trigonal Zr₃TeSe₅ [P31m, #157] / HSE06+D3(BJ) / calculated band gap: 0.35 eV
Cd5SSe3Te [R3m], +1.2% uniaxial strain along [11-20] / AM05 / calculated band gap: 0.00 eV
PtCoO2 [R-3m], at 15 GPa / rSCAN / calculated band gap: 0.00 eV [measured: PtCoO2 (delafossite 3R, R-3m) at ambient pressure: band gap 0 eV (metallic, no gap)]
rhombohedral SrPH [R3m, #160] / HSE06 / calculated band gap: 1.56 eV